Simulation summary

Task: estimate the HSE result for YLiTe2 (#141).
Answer: calculated E_g (direct) 1.55 eV

Q: What does r²SCAN+rVV10 give for ScSrF5 (#71)?
A: The density ρ is 3.13 g/cm3 and the cohesive energy of the solid is 5.74 eV atom⁻¹.

Task: estimate the GGA-PBE result for B1 lutetium nitride.
Answer: formation enthalpy -1.76 eV atom⁻¹
Experiment gives it a formation enthalpy of -1.76 eV/atom (rock salt).

Task: estimate the GGA-PBE result for BiRhLa (#62).
Answer: mean atomic volume 25.0 Å³ per atom

Q: What does GGA-PBE give for Er2BaO4 (#227)?
A: The density ρ is 7.29 g/cm3 and the energy above the lowest-energy combination of other phases is 8 meV per atom.

Q: What does r²SCANh give for ordered In0.5Al0.5P (#115)?
A: The magnetization M is 0.00 μB/atom.

Task: estimate the r²SCAN+U result for CrMgK2F6 (#131).
Answer: mean atomic volume 13.6 Å³ per atom

Q: What does r²SCAN+rVV10 give for Bi2WO6 (bismuth tungstate) (#41)?
A: The density ρ is 9.45 g/cm3, the energy above the lowest-energy combination of other phases is -49 meV per atom and the cohesive energy of the solid is 5.30 eV atom⁻¹.
In experiments on Bi2WO6 (Pca21), the density is 9.5 g/cm³.

Task: estimate the r²SCAN result for Ga2HgZrLu (#127) (spin polarization neglected).
Answer: density ρ 10.05 g/cm3, cohesive energy of the solid 3.77 eV atom⁻¹ and density of states at the Fermi level 0.518 per eV per atom

Q: What does r²SCAN give for orthorhombic perovskite sodium iron trifluoride?
A: The density ρ is 3.75 g/cm3, the energy above the lowest-energy combination of other phases is 23 meV per atom and the cohesive energy of the solid is 4.30 eV atom⁻¹.

Task: estimate the GGA-PBE result for Co3CuO6 (#146).
Answer: modulus of rigidity 108 GPa and Young's modulus E 280 GPa

Q: What does r²SCAN give for Pb2Sc (#63)?
A: The calculated electronic band gap is 0.00 eV.

Task: estimate the r²SCAN+rVV10 result for YHSe (#187).
Answer: formation enthalpy -1.69 eV atom⁻¹

Task: estimate the PBEsol, fully quasi-harmonic result for bromellite (beryllium oxide).
Answer: PBEsol orientation-averaged coefficient of linear thermal expansion α at 300 K in the full quasiharmonic approximation 4.9 ×10⁻⁶ K⁻¹
Experiment gives it a linear thermal expansion coefficient of 8.9 10⁻⁶/K (ceramic, 298 to 1273 K, nominally 99.5% pure).

Q: What does r²SCAN+rVV10 fit to orders give for NiLiF3 (#1) (transition: Curie)?
A: The Weiss temperature θ from a fit to spin-configuration energies is -50 K, the magnon bandwidth W from a fit to the energies of magnetic configurations is 32 meV and the spin stiffness D (fit to magnetic orderings) is 63 meV Å².

Q: What does r²SCAN+rVV10 give for Rb2TcCl6 (rubidium hexachlorotechnetate(IV)) (#225)?
A: The density ρ is 3.33 g/cm3, the energy above the lowest-energy combination of other phases is -161 meV per atom and the cohesive energy of the solid is 3.55 eV atom⁻¹.

Q: What does HSE give for MgSb2O6 (P-31m)?
A: The calculated electronic band gap is 4.23 eV.
In the lab, MgSb2O6 (P42/mnm) shows an optical gap of 4.05 eV (the middle of three measurements from 3.86 to 4.3 eV, at an unstated temperature).

Task: estimate the HSEsol result for ordered In0.5Al0.5Te (#140).
Answer: mean atomic volume 29.4 Å³ per atom

Q: What does r²SCAN give for RhCr3Cd2Se8 (#15)?
A: The density ρ is 5.92 g/cm3, the energy above the lowest-energy combination of other phases is 10 meV per atom and the cohesive energy of the solid is 3.50 eV atom⁻¹.

Task: estimate the r²SCAN result for AlPO4 (aluminum phosphate) (#9).
Answer: formation enthalpy -2.85 eV atom⁻¹
Experiment gives AlPO4 (phase not stated) a formation enthalpy of -1733.8 kJ/mol (single crystal, 298 K).

Task: estimate the r²SCAN+rVV10 result for KSn2Cl5 (I4/mcm).
Answer: calculated E_g (direct) 3.29 eV

Task: estimate the r²SCAN result for CuCaTeF (#129).
Answer: formation enthalpy -2.05 eV atom⁻¹

Q: What does HSE give for Sr2YTaO6 (strontium yttrium tantalate) (#87)?
A: The calculated E_g (direct) is 5.52 eV, the density ρ is 6.38 g/cm3 and the energy above the lowest-energy combination of other phases is 16 meV per atom.
Experiment gives Sr2YTaO6 (P21/c) an optical gap of 4.7 eV (at room temperature, from the onset of optical absorption).

Task: estimate the r²SCAN+rVV10 result for GaEuLiF6 (#149) (remark: the magnetic order is undecided).
Answer: largest local moment 6.77 μ_B, net magnetization 0.69 T and energy change from FM to the most stable non-FM ordering 0.0 meV per magnetic atom

Task: estimate the r²SCAN+rVV10 result for Eu2SiS4 (P21).
Answer: largest local moment 6.86 μ_B, net magnetization 1.00 T and energy change from FM to the most stable non-FM ordering 3 meV per magnetic atom

Q: What does r²SCAN give for Yb2CaI6 (#84)?
A: The formation enthalpy is -1.77 eV atom⁻¹.

Q: What does GGA-PBE give for Fe4Co3Al (R-3m)?
A: The calculated electronic band gap is 0.00 eV.

Q: What does r²SCAN+U give for NiSeO4·H2O (C2/c)?
A: The calculated electronic band gap is 3.84 eV.

Task: estimate the r²SCAN result for TlP6Cl (#1).
Answer: magnetization M 0.00 μB/atom

Q: What does r²SCAN+U give for CrAlNa2O4 (#10)?
A: The magnetization M is 0.00 μB/atom.

Task: estimate the r²SCAN+rVV10 result for As2SeS2 (#8).
Answer: area-normalized exfoliation energy 14.6 meV/Å^2

Q: What does r²SCAN give for YSbO4 (#13)?
A: The magnetization M is 0.00 μB/atom.